First-principles data

With r²SCAN, we obtain for MgGe5 in P-62m an average volume per atom of 19 A^3/atom.
With rev-vdW-DF2, we obtain for As1 Ba2 I1 Se2 Sr2 in P2/m a harmonic mean of the directional hole effective masses of 0.424 m₀, a modulus of rigidity (Hill average) of 21.43 GPa, a Hill Young's modulus EH of 53.32 GPa, a highest phonon frequency at q = 0 for the cell used in the calculation of 148.8 cm⁻¹, an isotropic Poisson ratio (VRH) of 0.244 and a polycrystalline longitudinal sound velocity of 3.708 km s⁻¹.
Calculations on Ag1 Ba1 Bi1 Sr1 in F4̄3m (+4.5% biaxial strain parallel to (111), zero out-of-plane strain) with r²SCAN yield an E_strain of 28.35 meV/atom and an average in-plane stress (tensile positive) of 2.584 GPa.
Calculations on ZrNbMoRu in F-43m with HSE06 yield a DOS near EF (about ±0.2 eV) of 0.686 states/eV per atom, an average electron speed at the Fermi level of 4.782 10⁵ m/s, a modulus of rigidity (Hill average) of 92.79 GPa, a Hill Young's modulus EH of 243.2 GPa, a second-order elastic constant C11 of 414.9 GPa and a second-order elastic constant C12 of 113.9 GPa.
Calculations on Au1 Co1 Cu1 in P3m1 with r²SCAN yield a unit-cell edge length a of 2.711 angstrom, a lattice parameter c of 6.495 angstrom, a D_calc of 12.83 g/cc, a nearest-neighbor distance averaged over all atoms of 2.578 angstrom, a shortest Cu nearest-neighbour distance of 2.512 angstrom and a longest Cu bond length in the first coordination shell of 2.752 angstrom.
Calculations on Cd3 Hg1 S1 Te3 in P3m1 with GGA-PBEsol yield a ΔEf of -0.3 eV per atom.
Calculations on AlB2N3 in P3m1 (at 4.5 GPa) with AM05 yield an average volume per atom of 7 A^3/atom.
With PET-OMAD-S (machine-learned potential), we obtain for N1 Sn1 Sr1 in P4/nmm a bulk modulus B0 of 65 GPa.
With HSE06, we obtain for C2 Pd1 Rb2 in P3̄m1 (keeping the K₂PdC₂ lattice) a calculated minimum vertical band gap of 2.620 eV. Measurements on unstrained C2 Pd1 Rb2 (P-3m1) find a smallest direct gap of 2.77 eV (powder, diffuse reflectance).
With PET-MAD-S 1.6 (machine-learned potential), we obtain for magnesium pyrovanadate in C2/m (-1% biaxial strain parallel to (100)) an average volume per atom of 12 A^3/atom. Experiment gives unstrained Mg2V2O7 (P-1) a volume of 12.13 Å³/atom (diffraction).
With r²SCAN, we obtain for Co1 Ni1 Sn4 in P4/mmm a product of resistivity and electron mean free path along the c direction of 18.51 10⁻¹⁶ Ω m².
With r²SCAN, we obtain for In1 Mg3 Ni2 Rh2 in Fmmm (+3% biaxial strain parallel to (100), zero out-of-plane strain) a minimum optical phonon frequency ω_min at the Γ point (imaginary modes negative) of 67.13 cm⁻¹.
Calculations on rock-salt InP in Fm-3m with revTPSS yield a DOS near EF (about ±0.2 eV) of 0.526 states/eV per atom and an average electron speed at the Fermi level of 7.185 10⁵ m/s.
With BEEF-vdW, we obtain for Cu1 Fe1 N1 in P4/nmm an average volume per atom of 10 A^3/atom.
Calculations on TiSTe in P-3m1 (-4.5% biaxial strain in the (0001) plane, other dimensions held) with LDA (remark: without LO-TO splitting) yield a highest phonon wavenumber at q = 0 (without LO–TO splitting) of 415 cm⁻¹.
With RPA@r²SCAN, we obtain for C40 vanadium disilicide in P6₂22 a ΔEf of -0.4 eV per atom. In experiments on VSi2 (P6222), the formation enthalpy is -125.6 kJ/mol (hexagonal).
With HSE06, we obtain for Ba1 Hf1 O8 Sb2 in C2/m (keeping the BaHfAs₂O₈ lattice) a calculated VBM–CBM gap of 4.2 eV.
With rev-vdW-DF2, we obtain for Pt1 S4 Sn1 in P3̄m1 a bulk modulus B0 of 42 GPa.
Calculations on N3 Sb2 Ta1 in P4/mmm with MACE-MPA-0 (machine-learned potential) yield a modulus of rigidity (Hill average) of 40.82 GPa, a Hill Young's modulus EH of 108.4 GPa, a second-order elastic constant C11 of 320.6 GPa, a second-order elastic constant C12 of 171.9 GPa, a second-order elastic constant C13 of 38.56 GPa and a second-order elastic constant C33 of 81.69 GPa.
With r²SCAN, we obtain for Mg2PbSiSb4 in I-4 (-1.6% biaxial strain in the (001) plane) an average volume per atom of 33 A^3/atom.
With GGA-PBEsol, we obtain for PbFCl-type lanthanum fluoride selenide (remark: without LO-TO splitting) a highest phonon wavenumber at q = 0 (without LO–TO splitting) of 290 cm⁻¹.
With GGA-PBEsol, we obtain for Li2 Na1 Nb1 Se4 in I4̄2m (remark: doubtful: the cell is unstable against strain in DFT) a second-order elastic constant C11 of 58.42 GPa, a second-order elastic constant C12 of 14.22 GPa, a second-order elastic constant C13 of 17.47 GPa, a second-order elastic constant C33 of 15.92 GPa and a second-order elastic constant C44 of 11.47 GPa.
Calculations on Y4GeO8 in C2/m with MACE-MPA-0 (machine-learned potential) yield a ΔEf of -3.2 eV per atom.
Calculations on Ir3Ni in R-3m with MACE-MPA-0 (machine-learned potential) yield a bulk modulus B0 of 343 GPa.
With GGA-PBEsol, we obtain for LaCrO3 in R-3c (remark: not the ground state) a largest local spin magnetic moment μ_spin of 2.274 μ_B. In the lab, LaCrO3 (Pnma) shows an ordered moment of 2.8 μB (powder, for Cr, neutron diffraction).
With r²SCAN+D3(BJ), we obtain for K2CaCl4 in C2/m a harmonic mean of the directional hole effective masses of 1.616 m₀.
Calculations on L12 Mn₃Ge (+2.4% [001] uniaxial strain, lateral dimensions fixed) with r²SCAN yield a nearest-neighbor distance averaged over all atoms of 2.675 angstrom, a shortest Mn nearest-neighbour distance of 2.675 angstrom and a longest Mn bond length in the first coordination shell of 2.707 angstrom.
Calculations on As1 F5 K2 in I4mm with LDA yield a bulk modulus B0 of 27 GPa.
With GGA-PBEsol, we obtain for Br4 Hg1 Na2 in Cmmm (remark: doubtful) a harmonic mean of the directional hole effective masses of 1.470 m₀.
Calculations on Hg1 Pb1 S1 Se1 in P3m1 with GGA-PBEsol yield a ΔEf of -0.3 eV per atom.
With HSE06, we obtain for Al1 As2 Ga2 N1 in Cm an average volume per atom of 19 A^3/atom.
Calculations on S5 Se1 Sn3 in Cm with HSEsol yield a calculated minimum vertical band gap of 1.913 eV.